Simulation summary

HfTiNbN3 in I4mm, (110) surface, 4.4 Å film by PBE => work function Φ 2.74 eV
Sc2GaAl2N5 in No. 44 by PBEsol => volume 12.1 Å³ per atom
GaBAsSb in No. 160 by LDA => volume 19.8 Å³ per atom
rock-salt TlBr in Fm-3m, (001) surface, 6.8 Å film by PBE0@PBE => electron affinity χ 1.93 eV
CuMnAs in No. 129, (100) surface, 3.5 Å thick by PBE (remark: not the ground state) => computed energy gap 0.00 eV
HfZr2TiO8 in No. 42, sulfur replacing oxygen (S_O) (4-fold site), 1 in every 16 substituted by PBEsol (remark: doubtful: it relaxed to a cell whose proportions differ from the given one's by over 8%) => substitution energy 4.15 eV
silver bifluoride (AgHF2) in No. 166 by PBEsol => computed energy gap 1.41 eV
2H-tungsten ditelluride, nanosheet, 1L by rev-vdW-DF2 => average distance from each atom to its closest neighbor 2.741 angstrom, thickness d from the bottommost to the topmost atom 3.645 angstrom, a 3.546 angstrom
InGaN2 in P3m1 by PBE => computed electronic gap between occupied and empty levels 0.089 eV
Ge2Si in No. 139, nanosheet, 1L by rev-vdW-DF2 => average distance from each atom to its closest neighbor 2.706 angstrom, thickness d from the bottommost to the topmost atom 2.751 angstrom, a 3.295 angstrom
ilmenite-type lithium niobate by PBE => volume 11.4 Å³ per atom [experiment: volume = 11.26 Å³/atom (diffraction)]
PdAu in No. 129, (100) surface, 7.2 Å thick by PBE => surface energy γ 1.25 J/m^2